According to r2SCAN+D3(BJ), F6LiRu in P312, no. 149 (+2% biaxial strain in the (11-20) plane) has a largest spin moment on one atom of 1.832 μB, an energy relative to the unstrained cell of 2.105 meV/atom and a mean in-plane stress, positive in tension of 1.403 GPa. At the WC level, FPrS in P4/nmm, no. 129 shows a largest spin moment on one atom of 1.987 μB. According to mBJ, KFeO3 in R3 has a largest spin moment on one atom of 2.314 μB. At the r2SCAN level, C2MgMnO6 in R-3, no. 148 (-0.5% biaxial strain in the (10-10) plane) shows a largest spin moment on one atom of 4.447 μB, an energy relative to the unstrained cell of 0.314 meV/atom and a mean in-plane stress, positive in tension of -1.041 GPa. At the r2SCANh level, FeLa2NaO6 in R-3, no. 148 shows a largest spin moment on one atom of 2.645 μB. According to PBEsol, ZrRuNiMg in F-43m (on the lattice of ZrRuNiIn) (remark: doubtful) has a largest spin moment on one atom of 0.000 μB and a Drude plasma energy (mean over directions) of 2.578 eV. At the OFR2 level, CdF6In2Mn in Fm-3m, no. 225 (on the lattice of In2MnZnF6) shows a largest spin moment on one atom of 4.482 μB. According to vdW-DF-cx, CoPtF6 in R-3 (at 3 GPa) has a largest spin moment on one atom of 2.637 μB. At the PBEsol+U+SOC level, NiGa2S4 in C2/m shows a largest spin moment on one atom of 1.507 μB and a largest orbital moment on one atom, in size of 0.151 μB. At the WC level, AuCrS2 in R-3m, no. 166 (+1% biaxial strain in the (10-10) plane) shows a largest spin moment on one atom of 2.871 μB. According to r2SCAN+rVV10, Ba2MnO6Ti in Fm-3m, no. 225 (on the lattice of Ba2ZrMnO6) has a largest spin moment on one atom of 2.706 μB. According to r2SCAN+rVV10, MnS2Sc2Se2 in P1, no. 1 has a largest spin moment on one atom of 4.308 μB. At the HSEsol level, Cl4Fr2I2Mn in I4/mmm, no. 139 (+1% biaxial strain in the (001) plane, other dimensions held) shows a largest spin moment on one atom of 3.664 μB, an energy relative to the unstrained cell of -36.91 meV/atom and a mean in-plane stress, positive in tension of 0.332 GPa. According to PBEsol+SOC, Na3MnH6 in R-3 (-3.6% biaxial strain in the (11-20) plane, other dimensions held) has a largest spin moment on one atom of 2.084 μB and a largest orbital moment on one atom, in size of 0.080 μB. According to PBEsol, ErOF in P4/nmm has a largest spin moment on one atom of 2.861 μB. According to TM, CrF6Y in R-3, no. 148 has a largest spin moment on one atom of 2.784 μB. At the HISS level, PbRuTeO6 in P312 (+1% biaxial strain in the (0001) plane) shows a largest spin moment on one atom of 1.387 μB, an energy relative to the unstrained cell of 2.788 meV/atom and a mean in-plane stress, positive in tension of 3.163 GPa. According to PBEsol+U, NbNi2O7P in Cm, no. 8 (remark: not the ground state) has a largest spin moment on one atom of 1.771 μB. At the HISS level, AgFe2IO6 in R3, no. 146 shows a largest spin moment on one atom of 4.135 μB. At the HSE06 level, spinel MgV2O4 in Fd-3m (+1% biaxial strain in the (001) plane) (remark: not the ground state) shows a largest spin moment on one atom of 1.865 μB. In the lab, MgV2O4 (Fd-3m) shows an ordered moment of 0.47 μB (for V, the component along c, at a low temperature, by neutron diffraction, on a single crystal). At the PBEsol level, Ba2Er2O5 in C2/m, no. 12 shows a largest spin moment on one atom of 2.861 μB. According to PBEsol, Ca2MnN2 in C2/m, no. 12 has a largest spin moment on one atom of 1.470 μB. At the r2SCAN-L level, LiLu2O6Ru in P21/c, no. 14 shows a largest spin moment on one atom of 1.960 μB. According to r2SCAN, CoO2Se2Sr2Zn in P3m1, no. 156 (-1% uniaxial strain along [11-20]) (remark: not the ground state) has a largest spin moment on one atom of 2.336 μB, an energy relative to the unstrained cell of 0.543 meV/atom and a uniaxial stress, positive in tension of -0.852 GPa. At the PBEsol+SOC level, NiCN2 (nickel carbodiimide) in Cmcm, no. 63 shows a largest spin moment on one atom of 0.996 μB and a largest orbital moment on one atom, in size of 0.081 μB. At the r2SCAN level, Cu2GeMnSe3Te in Cm, no. 8 shows a largest spin moment on one atom of 4.402 μB. At the SCAN+rVV10 level, AgCuF6 in P312, no. 149 (+1.2% shear strain between [11-20] and [1-100]) (remark: doubtful: the run may have ended in a false, metastable or unconverged electronic or spin state) shows a largest spin moment on one atom of 0.000 μB. At the HSEsol level, NiSnF6 in R-3 (at 10 GPa) shows a largest spin moment on one atom of 1.783 μB. At the HSE06+D3(BJ) level, F6NO2Os in Cmmm, no. 65 (at 6 GPa) (remark: doubtful: differences from other cells or methods may come from unequal k-meshes, smearings or other settings) shows a largest spin moment on one atom of 1.690 μB. At the r2SCANh level, F6SrV in R-3m, no. 166 (+1% biaxial strain in the (11-20) plane) shows a largest spin moment on one atom of 0.834 μB, an energy relative to the unstrained cell of -1.004 meV/atom and a mean in-plane stress, positive in tension of 0.285 GPa. According to SOGGA, Cu2Ge3O8 in C2/m, no. 12 (remark: not the ground state) has a largest spin moment on one atom of 0.610 μB. At the r2SCAN level, F6NaRh in R-3, no. 148 shows a largest spin moment on one atom of 1.103 μB.